Calculated properties

Q: What does r²SCAN give for LaBi₂O₄I (P4/mmm)?
A: The cell volume per atom is 19.7 Å3/atom.
In experiments on it, the volume is 19.32 Å³/atom (diffraction).

Task: estimate the PBE result for Gd₂NCl₃ (Ibam).
Answer: cell volume per atom 22.6 Å3/atom

Q: What does r²SCAN give for MnB₄O₅N₂ (Imm2)?
A: The cell volume per atom is 7.7 Å3/atom.

Q: What does r²SCAN give for Cs₃Na(CN)₂ (P3̄m1)?
A: The cell volume per atom is 40.6 Å3/atom.

Q: What does r²SCAN give for OsSe₂ (Pa3̄)?
A: The cell volume per atom is 17.8 Å3/atom.
In experiments on it, the volume is 17.52 Å³/atom (diffraction).

Q: What does r²SCAN+rVV10 give for Pt₂SeS₄ (Cmcm)?
A: The cell volume per atom is 20.0 Å3/atom.

Task: estimate the r²SCAN+rVV10 result for ReClF₃ (P4/nmm).
Answer: cell volume per atom 17.0 Å3/atom

Task: estimate the r²SCAN+rVV10 result for half-Heusler LiMgAs.
Answer: cell volume per atom 19.4 Å3/atom

Task: estimate the r²SCAN result for Co₃In₂Sn (P6/mmm).
Answer: cell volume per atom 17.6 Å3/atom

Q: What does r²SCAN+U give for Na₃Fe₂SbO₆ (C2/m)?
A: The cell volume per atom is 11.4 Å3/atom.
As measured, Na3Fe2SbO6 (C2/m) has a volume of 11.28 Å³/atom (298 K, diffraction).

Task: estimate the r²SCAN+U+rVV10 result for W2HI2Br3 (Ama2).
Answer: cell volume per atom 32.2 Å3/atom

Q: What does PBE give for Ce₄BiN₂Te (P4mm)?
A: The cell volume per atom is 25.2 Å3/atom.